Computed values

GeSe2 (germanium diselenide) in I-42d by PBE => lowest zone-center optical phonon frequency (negative if imaginary) 46.95 cm⁻¹
NbTi3O8 in Pmm2 by MACE-MPA-0 (machine-learned potential) (remark: without LO-TO splitting) => top zone-centre optical mode 799 cm⁻¹
AlAuHf in F-43m by PET-OMat-S (machine-learned potential) => bulk elastic modulus 128 GPa
HfGe2TiO8 in C2/m, -1% (010) biaxial strain by r2SCAN => hole effective mass (harmonic mean over directions) 1.632 m₀, strain energy 3.016 meV/atom, avg. in-plane stress (+ = tension) -4.259 GPa
NbSe2 (niobium diselenide) in R3m, in the NbS2 lattice by PBE+D3(BJ) => mean nearest-neighbour (NN) spacing 2.551 Å, ⟨d_NN⟩ (Se site, 3-fold coordination) 2.553 Å
L12 PtFe3 in Pm-3m by CHGNet 0.3.0 (machine-learned potential) => V/N 13 Å³ per atom [measured: volume 14.49 Å³/atom (diffraction)]
WMo2Si6 in C222, +2% biaxial strain in the (010) plane by PBEsol => V/N 14 Å³ per atom
MoW5 in Cmmm, -3% axial strain in the [100] direction by PET-OMat-S (machine-learned potential) => strain energy 18.04 meV/atom, uniaxial stress (tension positive) -11.95 GPa
VGaBa2O6 in Pmm2 by PBE (remark: doubtful) => hole effective mass (harmonic mean over directions) 1.497 m₀
CoRh in R-3m, pressurized to 3 GPa by PBEsol => volume change -1.207 %
TaNbSb2O10 in Pm by PBEsol => CBM effective mass 0.44 m₀
Ga3InN4 in P-4m2, +2.4% (001) biaxial strain, out-of-plane dimension fixed by GFN1-xTB (tight binding) => strain energy 9.868 meV/atom, avg. in-plane stress (+ = tension) 4.485 GPa
SnSiGe2 in R3m, -0.8% biaxial strain in the (0001) plane by GFN1-xTB (tight binding) => V/N 25 Å³ per atom
SrBrI in P3m1 by LDA => bulk elastic modulus 18 GPa
NbOTe, 2D sheet by PBEsol => mean nearest-neighbour (NN) spacing 2.328 Å, out-of-plane distance between the outermost atoms 2.942 Å, a-axis length 3.284 Å, ⟨d_NN⟩ (Te site, 4-fold coordination) 2.827 Å
CuCsRbBr4 in I-4m2 by PBEsol (remark: doubtful: the gap is so narrow that the bands may be inverted) => hole effective mass (harmonic mean over directions) 1.243 m₀
NaCrO2 (sodium chromite) in C2/m, +3% axial strain in the [001] direction by PBEsol+U => total magnetic moment per atom 0.0 μB/atom
M'-LuTaO4 in P2/c by HSE06@PBE => computed band-gap energy 6.1 eV
AlGaSc2O6 in P-6m2 by RPBE => computed lowest direct bandgap 3.732 eV
Zr3NbC4 in Pm-3m by LDA (remark: doubtful: it includes the strain energy of another functional's geometry) => formation enthalpy -0.9 eV atom⁻¹
MgAl2S4 (magnesium thioaluminate), 2D sheet by PBEsol => ionization potential (IP) 5.3 eV
La3FeAl2O9 in P4/mmm, at 12 GPa by revPBE (remark: doubtful: the k-mesh, or the interpolation on it, may be too coarse) => maximum spin magnetic moment on a single atom 1.947 μB
Bi2Cs3 in C2/c, +0.5% axial strain in the [100] direction by revPBE => DOS near E_F (about ±0.2 eV) 1.178 states/eV per atom
rock-salt cadmium oxide by PBE => a-axis length 4.762 Å, density 7.901 g/cc, mean nearest-neighbour (NN) spacing 2.381 Å [measured: a = 4.71 Å (NaCl type), density 8.15 g/cm³ (293 K, crystalline)]
HFeSe2 in P-1, pressurized to 6 GPa by MS2 => computed band-gap energy 0.0 eV
Al7Pd3 in Im-3m by PET-OMat-S (machine-learned potential) (remark: without LO-TO splitting) => top zone-centre optical mode 352 cm⁻¹
HfSiC2 in P3m1 by PET-OMat-S+D3(BJ) (machine-learned potential) => bulk elastic modulus 171 GPa
Sc5InN6 in R3, in the InGa5N6 lattice by LDA => computed lowest direct bandgap 3.330 eV
MgZnSiSe4 in C2/m by PBE => computed band-gap energy 0.2 eV
Hf2BiLiO6 in R3 by PBE+U => computed lowest direct bandgap 3.149 eV
Al2YLaO6 in R32 by vdW-DF-cx => formation enthalpy -3.7 eV atom⁻¹
Mo3ReS8 in Pmm2 by PBE+D3(BJ) => V/N 17 Å³ per atom